Computed values

We ran PBE on ScInSiGeO7 (P1) (+2.4% biaxial strain parallel to (001)) and found that its mean electron effective mass is 0.43 m_e. When NaBiSeTe (R3m) is calculated with WC, the mean electron effective mass is 0.15 m_e. We ran LDA on GaAl2B3N6 (Amm2) and found that its mean electron effective mass is 0.61 m_e. We ran PBE+U on strontium calcium hafnium oxide (SrCaHf2O6) (Imm2) and found that its mean electron effective mass is 0.66 m_e. When sodium bismuth disulfide (NaBiS2) (R-3m) ((0001) biaxial strain, ε∥ = +1.6%, ε⊥ = 0) is calculated with PBEsol, the mean electron effective mass is 0.24 m_e. We ran PBE on an atomically thin sheet of ZrPtS2Se2 (strained +1.6% along both in-plane axes) (remark: doubtful: the k-points may have missed a band edge, or a crossing of bands) and found that its mean electron effective mass is 0.43 m_e. When scandium yttrium aluminum nitride (Sc3Y2AlN6) (P3m1) is calculated with PBE, the mean electron effective mass is 0.88 m_e. We ran optB86b-vdW on WMo3S6Te2 (Imm2) and found that its mean electron effective mass is 0.53 m_e. When cubic cesium lead tribromide (Pm-3m) (under uniaxial strain of +0.8% in the [111] direction) is calculated with GLLB-SC, the mean electron effective mass is 0.25 m_e. When potassium scandium tetrafluoride (KScF4) (I-4m2) is calculated with r2SCAN, the mean electron effective mass is 2.59 m_e. We ran GLLB-SC on YInGa4Al2N8 (Pm) (+2.4% uniaxial deformation along [100], cell otherwise fixed) and found that its mean electron effective mass is 0.21 m_e. We ran PBE on zinc bismuth titanium oxide (ZnBi2TiO6) (R3) and found that its mean electron effective mass is 0.77 m_e. When mercury magnesium zinc selenide (Hg2MgZn3Se6) (Cm) is calculated with PBE, the mean electron effective mass is 0.06 m_e. We ran GFN1-xTB (tight binding) on 3R-molybdenum(IV) selenide (+1.5% biaxial strain parallel to (0001)) (remark: doubtful: it relaxed to a cell whose proportions differ from the given one's by over 8%) and found that its mean electron effective mass is 0.91 m_e. Experiment gives MoSe2 (1H monolayer, P63/mmc) an electron mass of 0.8 m_e (monolayer, temperature dependence of Shubnikov-de Haas oscillation amplitude). We ran r2SCAN+D3(BJ)-ATM on scandium indium nitride (Sc7InN8) (C2/m) (+0.5% biaxial strain parallel to (010)) (remark: doubtful) and found that its mean electron effective mass is 0.31 m_e. We ran r2SCAN on InGaAlP3 (Cm) (at 2 GPa) (remark: doubtful) and found that its mean electron effective mass is 0.35 m_e. We ran r2SCAN on Sr2HgB2O6 (R-3m) and found that its mean electron effective mass is 0.38 m_e. We ran PBEsol on zinc-blende gallium(III) phosphide (F-43m) and found that its mean electron effective mass is 0.32 m_e. Experiment gives it an electron mass of 0.34 m_e (300 K, optical). We ran BLYP+U on strontium hafnium titanium oxide (Sr2HfTiO6) (Amm2) (-1.5% biaxial strain parallel to (001)) (remark: doubtful) and found that its mean electron effective mass is 1.79 m_e. We ran GLLB-SC on Cs2Te3 (Cmc21) and found that its mean electron effective mass is 0.43 m_e. We ran PBE on Cd6ZnSTe6 (Cm) (+1% biaxial strain parallel to (100)) and found that its mean electron effective mass is 0.07 m_e. We ran optB88-vdW on Rb4CrS4 (P-43m) and found that its mean electron effective mass is 1.45 m_e. We ran LAK on t-zirconium oxide (under uniaxial strain of +0.5% in the [001] direction) and found that its mean electron effective mass is 0.87 m_e. When LiHTaNbO6 (R3) is calculated with PBEsol (remark: doubtful), the mean electron effective mass is 1.59 m_e. When sodium copper fluoride (Na2CuF4) (P21/c) is calculated with r2SCAN (remark: doubtful), the mean electron effective mass is 5.86 m_e. When gallium aluminum phosphide (Ga4AlP5) (R3m) (-1.5% biaxial strain parallel to (0001)) is calculated with LDA, the mean electron effective mass is 0.36 m_e. When indium aluminum nitride (In3AlN4) (Pm) (-1.5% biaxial strain parallel to (100)) is calculated with optB88-vdW, the mean electron effective mass is 0.08 m_e. We ran PBEsol on Ge3SiO8 (C2/m) (-2.4% uniaxial strain along [001], other dimensions held) and found that its mean electron effective mass is 0.29 m_e. We ran r2SCAN on an atomically thin sheet of Bi5SbSeTe8 (strained +1% along both in-plane axes) and found that its mean electron effective mass is 0.11 m_e. When scandium gallium antimonide (ScGaSb2) (P3m1) is calculated with LDA, the mean electron effective mass is 0.55 m_e. When an atomically thin sheet of zinc tin bromide (ZnSnBr6) (strained +2% along both in-plane axes) is calculated with PW91, the mean electron effective mass is 1.07 m_e. We ran PBE+D3(BJ) on tungsten molybdenum sulfide (W3MoS8) (P-6m2) and found that its mean electron effective mass is 0.56 m_e.